## body-centered cubic vanadium metal
DFT-HSE06 results
volume: 13.0 Å³/atom
observed: volume 13.72 Å³/atom (diffraction)

## AlCuSe₄Sn (#82), (001)-plane biaxial strain: -1%
PET-OMAD-S (machine-learned potential) results
volume: 23.9 Å³/atom